Relaxed structures from a DFT study of Be on Cd's site in CdSe (P63mc)

They can include metastable forms and reference structures, such as a clean host or a free molecule. Learned potentials proposed many of the starting structures, and made any amorphous part.

A periodic cell (BeCd23Se24), relaxed in r2SCAN+rVV10:
48
Lattice="8.6326 0 -7.0431 -4.3163 7.476 -7.0431 4.3163 7.476 7.0431" pbc="T T T"
Cd 6.432 8.744 -10.626
Se 6.464 8.679 -7.956
Se 2.117 8.75 -7.96
Se 4.301 4.976 -7.916
Cd 6.513 6.154 -7.064
Cd 4.413 2.484 -7.017
Be 8.631 2.496 -7.024
Cd 2.142 6.247 -7.044
Cd -2.207 6.311 -7.022
Cd 8.623 9.945 -7.042
Cd 4.31 9.965 -7.046
Se 8.641 2.492 -4.706
Se 4.29 2.475 -4.359
Se -2.13 6.215 -4.364
Se 2.127 6.216 -4.381
Se 6.481 6.222 -4.411
Se 8.666 9.948 -4.38
Se -0.003 9.967 -4.416
Se 4.318 9.968 -4.391
Se 6.48 13.713 -4.413
Cd 6.527 1.283 -3.59
Cd 8.64 4.926 -3.579
Cd 4.312 4.99 -3.529
Cd 2.151 8.716 -3.516
Cd 6.488 8.718 -3.518
Cd 4.317 12.473 -3.516
Cd 8.634 12.455 -3.527
Cd 2.112 1.265 -3.422
Cd 0.005 4.931 -3.428
Cd 10.842 8.752 -3.427
Se 4.321 4.997 -0.875
Se 8.674 4.998 -0.911
Se 2.141 8.653 -0.865
Se 6.533 8.742 -0.866
Se 0.006 12.448 -0.877
Se 4.271 12.498 -0.866
Se 1.878 1.396 -0.754
Se -0.001 4.669 -0.759
Se 11.067 8.887 -0.752
Cd 4.223 2.49 -0.027
Cd 2.102 6.14 0.026
Cd 6.496 6.234 -0.002
Cd 10.834 6.306 -0.025
Cd 4.311 9.965 -0.041
Se 4.322 9.966 2.608
Se 2.156 6.258 2.682
Se 6.477 6.263 2.661
Cd 4.322 4.985 3.511

A periodic cell (BeCd23Se24, charge +2), relaxed in r2SCAN+rVV10:
48
Lattice="8.6326 0 -7.0431 -4.3163 7.476 -7.0431 4.3163 7.476 7.0431" pbc="T T T"
Cd 6.395 8.765 -10.633
Se 2.274 8.731 -8.043
Se 6.489 8.663 -7.982
Se 4.298 5.016 -7.909
Cd 6.499 6.193 -7.022
Cd 2.131 6.289 -7.013
Cd 8.636 9.805 -6.954
Cd 4.418 9.989 -7.043
Cd 6.588 13.566 -7.026
Cd 0.541 10.239 -6.905
Be 8.63 2.774 -6.849
Cd 3.767 2.794 -6.735
Se 8.653 2.615 -4.643
Se 2.134 6.236 -4.376
Se 6.472 6.254 -4.392
Se 0.005 9.924 -4.415
Se 4.312 10.014 -4.4
Se 6.504 13.734 -4.412
Se -2.148 6.244 -4.324
Se 8.704 9.934 -4.306
Se 4.253 2.467 -4.216
Cd 6.577 1.298 -3.672
Cd 6.475 8.754 -3.566
Cd 4.316 5.037 -3.531
Cd 8.622 5.03 -3.507
Cd 2.188 8.717 -3.499
Cd 0.023 12.414 -3.527
Cd 8.632 12.446 -3.525
Cd 4.338 12.51 -3.527
Cd 0.01 4.998 -3.405
Se 1.206 1.141 -0.878
Se 4.311 5.047 -0.882
Se 8.655 5.04 -0.866
Se 2.129 8.598 -0.867
Se 11.742 8.624 -0.913
Se 6.43 8.726 -0.911
Se 0.01 12.251 -0.89
Se 4.264 12.58 -0.886
Se -0.011 4.764 -0.744
Cd 4.221 10.021 -0.172
Cd 6.488 6.268 0.039
Cd 2.11 6.137 0.102
Cd 2.031 13.557 0.111
Se 4.341 10.107 2.484
Se 2.187 6.239 2.73
Se 6.466 6.246 2.675
Cd 2.323 8.764 3.423
Cd 6.304 8.727 3.49

A periodic cell (BeCd47Se48), relaxed in r2SCAN+rVV10:
96
Lattice="0 0 14.0861 12.9489 7.476 0 0 14.9521 0" pbc="T T T"
Cd 2.097 6.125 0.015
Cd 6.484 6.238 0.006
Cd -0.001 9.949 0.006
Cd 8.748 9.969 0.016
Be 12.945 9.967 0.012
Cd 6.455 13.711 0.006
Cd 2.093 13.804 0.015
Se 0.002 2.493 2.319
Se 4.308 2.491 2.641
Se 10.796 6.241 2.642
Se 10.797 13.696 2.644
Se 8.634 17.444 2.649
Se 2.159 6.222 2.661
Se 6.478 6.23 2.659
Se 4.317 9.967 2.656
Se 8.64 9.973 2.661
Se 2.152 13.709 2.661
Se 6.474 13.708 2.659
Se 12.947 17.443 2.659
Cd 2.099 1.281 3.443
Cd 0.001 4.911 3.446
Cd 10.856 8.761 3.442
Cd 4.323 4.976 3.539
Cd 2.157 8.717 3.541
Cd 6.479 8.723 3.542
Cd 4.313 12.463 3.541
Cd 8.636 12.469 3.54
Cd 6.465 16.206 3.531
Cd 10.789 16.185 3.531
Cd 8.646 19.942 3.53
Cd 12.938 19.936 3.539
Se 2.144 1.254 6.1
Se -0.001 4.965 6.103
Se 10.808 8.731 6.1
Se 4.315 4.978 6.193
Se 2.16 8.71 6.194
Se 6.484 8.73 6.194
Se 4.305 12.463 6.194
Se 8.637 12.46 6.193
Se 6.463 16.206 6.184
Se 10.789 16.183 6.185
Se 8.646 19.942 6.184
Se 12.945 19.94 6.192
Cd 0.002 2.49 7.012
Cd 4.287 2.479 7.067
Cd 2.137 6.207 7.063
Cd 6.479 6.229 7.06
Cd 10.796 6.263 7.065
Cd 4.317 9.967 7.073
Cd 8.664 9.959 7.064
Cd 2.151 13.735 7.063
Cd 6.473 13.709 7.061
Cd 10.815 13.686 7.067
Cd 8.633 17.444 7.058
Cd 12.947 17.441 7.06
Se 0.003 2.493 9.647
Se 4.274 2.466 9.727
Se 2.119 6.207 9.721
Se 6.473 6.23 9.709
Se 10.791 6.279 9.726
Se 8.675 9.942 9.723
Se 0.002 9.968 9.71
Se 4.317 9.966 9.726
Se 6.476 13.703 9.71
Se 10.832 13.68 9.727
Se 2.159 13.751 9.722
Se 8.633 17.444 9.71
Cd 4.306 4.978 10.565
Cd 8.643 4.992 10.581
Cd 2.155 8.705 10.592
Cd 6.491 8.726 10.59
Cd 0 12.47 10.564
Cd 4.304 12.469 10.59
Cd 8.641 12.451 10.566
Cd 6.462 16.201 10.581
Cd 10.792 16.184 10.581
Cd 2.098 1.274 10.677
Cd 0.004 4.917 10.675
Cd 10.851 8.76 10.675
Se 4.319 4.991 13.211
Se 8.684 5.026 13.234
Se 2.15 8.649 13.243
Se 6.539 8.751 13.242
Se 0.001 12.446 13.209
Se 4.251 12.5 13.241
Se 8.617 12.462 13.211
Se 10.795 16.128 13.234
Se 6.412 16.223 13.233
Se 1.876 1.405 13.331
Se 11.069 8.885 13.331
Se 12.947 12.134 13.331
Cd 4.202 2.494 14.074
Cd 10.851 6.325 14.075
Cd 4.315 9.966 14.084
Cd 10.839 13.605 14.078
Cd 8.631 17.445 14.078

A periodic cell (BeCd23Se24), relaxed in HSE06:
48
Lattice="8.6326 0 -7.0431 -4.3163 7.476 -7.0431 4.3163 7.476 7.0431" pbc="T T T"
Cd 6.432 8.744 -10.626
Se 6.464 8.679 -7.956
Se 2.117 8.75 -7.96
Se 4.301 4.976 -7.916
Cd 6.513 6.154 -7.064
Cd 4.413 2.484 -7.017
Be 8.631 2.496 -7.024
Cd 2.142 6.247 -7.044
Cd -2.207 6.311 -7.022
Cd 8.623 9.945 -7.042
Cd 4.31 9.965 -7.046
Se 8.641 2.492 -4.706
Se 4.29 2.475 -4.359
Se -2.13 6.215 -4.364
Se 2.127 6.216 -4.381
Se 6.481 6.222 -4.411
Se 8.666 9.948 -4.38
Se -0.003 9.967 -4.416
Se 4.318 9.968 -4.391
Se 6.48 13.713 -4.413
Cd 6.527 1.283 -3.59
Cd 8.64 4.926 -3.579
Cd 4.312 4.99 -3.529
Cd 2.151 8.716 -3.516
Cd 6.488 8.718 -3.518
Cd 4.317 12.473 -3.516
Cd 8.634 12.455 -3.527
Cd 2.112 1.265 -3.422
Cd 0.005 4.931 -3.428
Cd 10.842 8.752 -3.427
Se 4.321 4.997 -0.875
Se 8.674 4.998 -0.911
Se 2.141 8.653 -0.865
Se 6.533 8.742 -0.866
Se 0.006 12.448 -0.877
Se 4.271 12.498 -0.866
Se 1.878 1.396 -0.754
Se -0.001 4.669 -0.759
Se 11.067 8.887 -0.752
Cd 4.223 2.49 -0.027
Cd 2.102 6.14 0.026
Cd 6.496 6.234 -0.002
Cd 10.834 6.306 -0.025
Cd 4.311 9.965 -0.041
Se 4.322 9.966 2.608
Se 2.156 6.258 2.682
Se 6.477 6.263 2.661
Cd 4.322 4.985 3.511

A periodic cell (BeCd23Se24, charge +2), relaxed in HSE06:
48
Lattice="8.6326 0 -7.0431 -4.3163 7.476 -7.0431 4.3163 7.476 7.0431" pbc="T T T"
Cd 6.403 8.763 -10.638
Se 2.273 8.729 -8.039
Se 6.484 8.663 -7.977
Se 4.29 5.013 -7.902
Cd 6.493 6.187 -7.021
Cd 2.125 6.287 -7.016
Cd 8.637 9.811 -6.963
Cd 4.414 9.989 -7.039
Cd 6.587 13.559 -7.023
Cd 0.54 10.238 -6.91
Be 8.629 2.774 -6.847
Cd 3.765 2.792 -6.737
Se 8.65 2.615 -4.646
Se 2.138 6.235 -4.378
Se 6.469 6.258 -4.39
Se 0.013 9.93 -4.417
Se 4.316 10.015 -4.394
Se 6.508 13.731 -4.412
Se -2.151 6.239 -4.328
Se 8.703 9.936 -4.315
Se 4.249 2.476 -4.228
Cd 6.568 1.296 -3.673
Cd 6.478 8.756 -3.559
Cd 4.316 5.04 -3.525
Cd 8.623 5.038 -3.508
Cd 2.189 8.715 -3.501
Cd 0.026 12.414 -3.525
Cd 8.632 12.443 -3.519
Cd 4.335 12.514 -3.531
Cd 0.013 4.997 -3.411
Se 1.187 1.138 -0.886
Se 4.316 5.047 -0.877
Se 8.655 5.04 -0.866
Se 2.134 8.605 -0.869
Se 11.755 8.623 -0.918
Se 6.425 8.729 -0.903
Se 0.011 12.263 -0.888
Se 4.263 12.569 -0.89
Se -0.007 4.758 -0.741
Cd 4.223 10.018 -0.156
Cd 6.487 6.273 0.041
Cd 2.115 6.141 0.103
Cd 2.035 13.55 0.109
Se 4.344 10.1 2.5
Se 2.193 6.241 2.731
Se 6.463 6.249 2.675
Cd 2.32 8.765 3.414
Cd 6.31 8.727 3.484

A periodic cell (BeCd23Se24, charge +2), relaxed in DD-RSH-CAM:
48
Lattice="8.6326 0 -7.0431 -4.3163 7.476 -7.0431 4.3163 7.476 7.0431" pbc="T T T"
Cd 6.402 8.764 -10.638
Se 2.274 8.731 -8.042
Se 6.485 8.662 -7.979
Se 4.291 5.011 -7.902
Cd 6.494 6.186 -7.023
Cd 2.126 6.29 -7.017
Cd 8.636 9.811 -6.962
Cd 4.416 9.989 -7.039
Cd 6.587 13.564 -7.025
Cd 0.53 10.231 -6.916
Be 8.629 2.778 -6.844
Cd 3.775 2.787 -6.738
Se 8.65 2.614 -4.647
Se 2.138 6.233 -4.379
Se 6.469 6.257 -4.391
Se 0.01 9.927 -4.419
Se 4.314 10.015 -4.394
Se 6.508 13.732 -4.414
Se -2.151 6.239 -4.328
Se 8.704 9.936 -4.313
Se 4.251 2.474 -4.224
Cd 6.568 1.295 -3.673
Cd 6.477 8.755 -3.56
Cd 4.316 5.039 -3.524
Cd 8.623 5.037 -3.509
Cd 2.187 8.714 -3.5
Cd 0.025 12.412 -3.524
Cd 8.632 12.444 -3.518
Cd 4.335 12.516 -3.532
Cd 0.013 4.998 -3.412
Se 1.18 1.14 -0.883
Se 4.315 5.046 -0.876
Se 8.654 5.04 -0.865
Se 2.132 8.602 -0.867
Se 11.761 8.626 -0.916
Se 6.428 8.731 -0.904
Se 0.012 12.263 -0.887
Se 4.263 12.573 -0.891
Se -0.007 4.755 -0.742
Cd 4.221 10.019 -0.159
Cd 6.486 6.275 0.04
Cd 2.115 6.139 0.105
Cd 2.036 13.555 0.109
Se 4.346 10.101 2.497
Se 2.193 6.242 2.734
Se 6.462 6.25 2.675
Cd 2.322 8.766 3.417
Cd 6.31 8.727 3.488

A periodic cell (BeCd23Se24), relaxed in DD-RSH-CAM with forces of up to 0.11 eV/Å left:
48
Lattice="8.6326 0 -7.0431 -4.3163 7.476 -7.0431 4.3163 7.476 7.0431" pbc="T T T"
Cd 6.432 8.744 -10.626
Se 6.464 8.679 -7.956
Se 2.117 8.75 -7.96
Se 4.301 4.976 -7.916
Cd 6.513 6.154 -7.064
Cd 4.413 2.484 -7.017
Be 8.631 2.496 -7.024
Cd 2.142 6.247 -7.044
Cd -2.207 6.311 -7.022
Cd 8.623 9.945 -7.042
Cd 4.31 9.965 -7.046
Se 8.641 2.492 -4.706
Se 4.29 2.475 -4.359
Se -2.13 6.215 -4.364
Se 2.127 6.216 -4.381
Se 6.481 6.222 -4.411
Se 8.666 9.948 -4.38
Se -0.003 9.967 -4.416
Se 4.318 9.968 -4.391
Se 6.48 13.713 -4.413
Cd 6.527 1.283 -3.59
Cd 8.64 4.926 -3.579
Cd 4.312 4.99 -3.529
Cd 2.151 8.716 -3.516
Cd 6.488 8.718 -3.518
Cd 4.317 12.473 -3.516
Cd 8.634 12.455 -3.527
Cd 2.112 1.265 -3.422
Cd 0.005 4.931 -3.428
Cd 10.842 8.752 -3.427
Se 4.321 4.997 -0.875
Se 8.674 4.998 -0.911
Se 2.141 8.653 -0.865
Se 6.533 8.742 -0.866
Se 0.006 12.448 -0.877
Se 4.271 12.498 -0.866
Se 1.878 1.396 -0.754
Se -0.001 4.669 -0.759
Se 11.067 8.887 -0.752
Cd 4.223 2.49 -0.027
Cd 2.102 6.14 0.026
Cd 6.496 6.234 -0.002
Cd 10.834 6.306 -0.025
Cd 4.311 9.965 -0.041
Se 4.322 9.966 2.608
Se 2.156 6.258 2.682
Se 6.477 6.263 2.661
Cd 4.322 4.985 3.511
